## cubic NbCo<sub>2</sub>Cu [Fm-3m, #225], -1.5% biaxial strain in the (001) plane
DFT-PBEsol results
remark: without LO-TO splitting
top zone-centre optical mode: 255 cm⁻¹

## trigonal CV<sub>2</sub> [P-3m1, #164], +2.4% uniaxial strain along [11-20], other dimensions held
DFT-PBEsol results
density of states N(E) averaged over approximately E<sub>F</sub> ± 0.2 eV: 0.564 states/eV per atom
average electron speed at the Fermi level: 2.114 10⁵ m/s
strain energy: 8.498 meV atom⁻¹
uniaxial stress (tension positive): 10.40 GPa

## hexagonal KAuBr<sub>2</sub> [P6<sub>3</sub>/mmc, #194]
hybrid DFT (HSE06) results
formation enthalpy: -1.1 eV/atom

## orthorhombic MgZn<sub>2</sub>Al<sub>3</sub> [Cmmm, #65]
DFT-PBEsol results
formation enthalpy: 0.0 eV/atom

## monoclinic Sc<sub>3</sub>HF<sub>2</sub>Br<sub>3</sub>I<sub>3</sub> [Cm, #8]
rVV10 results
bulk modulus: 34 GPa

## tetragonal V<sub>3</sub>Al [P4/mmm, #123], -1.6% biaxial strain in the (100) plane
r²SCAN-L results
volume per atom: 14 Å^3/atom

## tetragonal BaZnGa<sub>2</sub>Al [I-4m2, #119], -1% uniaxial strain along [001]
hybrid DFT (HSE06) results
volume per atom: 22 Å^3/atom

## cubic iron monosilicide (FeSi) [Pm-3m, #221], +2% biaxial strain in the (110) plane
hybrid DFT (HSE06) results
strain energy: 11.02 meV atom⁻¹
mean in-plane stress (negative in compression): 8.545 GPa

## D03 Cu<sub>3</sub>Al
PBEsol+D3(BJ) results
remark: without LO-TO splitting
top zone-centre optical mode: 321 cm⁻¹

## tetragonal YV<sub>2</sub>Ge<sub>2</sub> [I4/mmm, #139]
DFT (r2SCAN) results
density of states N(E) averaged over approximately E<sub>F</sub> ± 0.2 eV: 0.355 states/eV per atom
isotropically averaged Drude plasma energy: 3.152 eV
Drude plasma frequency for light polarized in the basal plane: 3.788 eV
mean ρ<sub>0</sub> × λ over crystal directions: 22.84 10⁻¹⁶ Ω m²
bulk resistivity × MFP, basal plane: 16.07 10⁻¹⁶ Ω m²
c-axis resistivity scaling figure of merit (ρ<sub>0λ</sub>): 144.9 10⁻¹⁶ Ω m²

## rhombohedral LiLuC<sub>2</sub>O<sub>6</sub> [R-3, #148]
WC results
m<sub>e</sub>*: 0.99 m_0

## Zn2Cu [P4/nmm], -2.4% biaxial strain in the (001) plane
DFT-PBEsol results
volume per atom: 13 Å^3/atom

## monoclinic BaSrLaNbO<sub>6</sub> [Cm, #8]
DFT (r2SCAN) results
mean clamped-ion dielectric constant: 4.399
isotropically averaged refractive index n(λ → ∞): 2.097

## trigonal Na<sub>3</sub>IF<sub>2</sub> [P-3m1, #164]
B1WC results
volume per atom: 19 Å^3/atom

## rhombohedral In<sub>3</sub>Te<sub>4</sub> [R-3m, #166], +0.75% uniaxial strain along [1-100]
BEEF-vdW results
calculated band-gap energy: 0.0 eV

## tetragonal MnCuZn<sub>6</sub> [P4/mmm, #123], +2% biaxial strain in the (001) plane
DFT (r2SCAN) results
density of states N(E) averaged over approximately E<sub>F</sub> ± 0.2 eV: 0.263 states/eV per atom
largest single-site spin moment (m<sub>max</sub>): 3.701 Bohr magnetons
mean in-plane stress (negative in compression): 1.902 GPa

## CoPtNi2 [P4/mmm]
DFT-PBEsol results
formation enthalpy: -0.1 eV/atom

## 3C-aluminum nitride, at 6 GPa
hybrid DFT (HSE06) results
calculated smallest valence-to-conduction band gap at the same k-point: 5.834 eV
experimental value: AlN (F-43m): smallest direct gap 5.93 eV (film, spectroscopic ellipsometry)

## trigonal CaMg<sub>5</sub>As<sub>4</sub> [P-3m1, #164], -1.5% biaxial strain in the (10-10) plane
HSE12 results
calculated band-gap energy: 1.8 eV

## orthorhombic SrLaAgSe<sub>3</sub> [Cmcm, #63]
SevenNet-0 (machine-learned potential) results
volume per atom: 28 Å^3/atom

## C5Ge4Si3 [P3m1]
DFT (r2SCAN) results
volume per atom: 13 Å^3/atom

## monoclinic Pd<sub>10</sub>CdIn [C2/m, #12]
DFT (r2SCAN) results
calculated band-gap energy: 0.0 eV

## monoclinic MoSn<sub>2</sub>Se<sub>6</sub> [C2/m, #12]
DFT (LDA) results
formation enthalpy: -0.3 eV/atom

## LaZnAl2Si [I4mm]
r²SCAN-L results
density of states N(E) averaged over approximately E<sub>F</sub> ± 0.2 eV: 0.494 states/eV per atom